DFT results

crystal; space group; system; theory; remark; result; expt.
hexagonal AlRhCu6 intermetallic; P-6m2, #187; -; PBEsol; without LO-TO splitting; top zone-centre optical mode 290 cm-1; -
TaRhCo2; P4/mmm; -; RPBE; -; theoretical band-gap energy 0.00 eV; -
omega-titanium; -; at p = 12 GPa; PBE; -; "electronic DOS in a window of about ±0.2 eV centered on the Fermi energy 0.939 states/eV per atom; avg. Fermi velocity vF 2.436 10⁵ m/s; direction-averaged Drude plasma frequency 3.580 eV; bare in-plane plasma frequency ωp,ab 3.557 eV; intraband plasma energy for polarisation parallel to the c axis 3.627 eV; direction-averaged ρλ 12.18 10⁻¹⁶ Ω m²"; Ti (P63/mmc) at ambient pressure: plasma energy = 2.52 eV (Drude fit by eye to infrared optical constants)
trigonal Zn2SSe; P3m1, #156; +1.6% equibiaxial strain in (0001), other strain components zero; HSE06@PBE; -; theoretical direct band gap 2.546 eV; -
α-molybdenum diboride; P6/mmm, #191; -; PBEsol; -; Debye temperature from elastic constants 758.8 K; MoB2 (phase not stated): Debye temperature = 534 K (calorimetric, low-temperature heat capacity)
hexagonal vanadium niobium nitride VNbN2; P-6m2, #187; -; PBEsol; -; "calculated density 7.570 g/cc; mean nearest-neighbour distance 2.097 Å; unit cell dimension a 2.864 Å; length of lattice vector c 5.307 Å; mean distance d_avg of the 6 nearest atoms from the V site 2.072 Å"; -
fluorite-type AuIn2; -; -; PET-OMat-S (machine-learned potential); -; atomic volume 24.5 Å³ per atom; volume = 22.91 Å³/atom (diffraction)
cubic Y2ZnCu intermetallic; Fm-3m, #225; -; PBE; -; atomic volume 21.9 Å³ per atom; -
zinc-blende ZnSe; F-43m, #216; (110) plane strained biaxially by +2%; LDA; -; atomic volume 22.8 Å³ per atom; unstrained ZnSe (F-43m): volume = 22.76 Å³/atom (diffraction)
cubic Ag2Sn intermetallic; Fm-3m, #225; -; PBEsol; -; "electronic DOS in a window of about ±0.2 eV centered on the Fermi energy 0.382 states/eV per atom; avg. Fermi velocity vF 11.45 10⁵ m/s"; -
L12 Pd3Pt; -; -; r2SCAN; -; theoretical band-gap energy 0.00 eV; -
B2 BePd; Pm-3m, #221; -; r2SCAN; -; atomic volume 11.1 Å³ per atom; volume = 11.13 Å³/atom (diffraction)
ZnO; F-43m; at 9 GPa; PBE; -; conduction-band effective mass 0.14 m_0; ZnO (hexagonal, P63mc) at ambient pressure: electron mass = 0.27 m_e (300 K)
trigonal PdNiSn2 intermetallic; P-3m1, #164; -; PBEsol; -; "electronic DOS in a window of about ±0.2 eV centered on the Fermi energy 0.484 states/eV per atom; avg. Fermi velocity vF 7.515 10⁵ m/s; Hill shear modulus 43.29 GPa; aggregate Young's modulus Y (VRH) 116.5 GPa; elastic stiffness coefficient c11 160.6 GPa; elastic stiffness coefficient c12 112.1 GPa"; -
tetragonal hafnium zirconium titanium nitride Hf2ZrTiN4; I-4m2, #119; -; SevenNet-l3i5 (machine-learned potential); -; B0 261 GPa; -
B2 AuZn; Pm-3m; -; MACE-MPA-0 (machine-learned potential); without LO-TO splitting; top zone-centre optical mode 125 cm-1; -
TiSiC2; P-4m2; -; PET-OMat-S (machine-learned potential); -; "elastic stiffness coefficient c44 29.58 GPa; VRH Poisson's ratio 0.369; aggregate compressional wave velocity VP 8.293 km s⁻¹; isotropic aggregate VS 3.777 km s⁻¹; Debye temperature from elastic constants 554.2 K"; -
delafossite copper scandium oxide; R-3m, #166; -; MACE-MPA-0 (machine-learned potential); -; atomic volume 13.1 Å³ per atom; volume = 12.75 Å³/atom (diffraction)
β-magnesium silicide; -; -1.5% uniaxial deformation along [001]; WC; -; atomic volume 21.3 Å³ per atom; unstrained Mg2Si (Fm-3m): volume = 21.22 Å³/atom (diffraction)
cubic ScCu intermetallic; Pm-3m, #221; lattice parameters set to ScAu values; WC; -; theoretical band-gap energy 0.00 eV; unstrained ScCu (CsCl type, Pm-3m): band gap = 0 eV (a metal, no gap)
2H-copper indium oxide; P6_3/mmc, #194; -; SCAN; -; conduction-band effective mass 0.50 m_0; -
calcite LuBO3; R-3c; -; PET-OMAD-S (machine-learned potential); -; "Hill shear modulus 30.98 GPa; aggregate Young's modulus Y (VRH) 84.99 GPa; elastic stiffness coefficient c11 183.7 GPa; elastic stiffness coefficient c12 90.84 GPa; elastic stiffness coefficient c13 88.26 GPa; elastic stiffness coefficient c33 118.7 GPa"; -
cubic Nb3Rh intermetallic; Pm-3n, #223; -; PBEsol; -; "calculated density 9.510 g/cc; mean nearest-neighbour distance 2.629 Å; unit cell dimension a 5.108 Å; mean distance d_avg of the 12 nearest atoms from the Rh site 2.855 Å"; a = 5.115 Å (A15, quenched from 1000 C, X-ray diffraction)
cubic GeC7; P-43m, #215; -; r2SCAN; -; enthalpy of mixing ΔH_mix with respect to pure Fd-3m germanium and Fd-3m carbon 730.9 meV/atom; -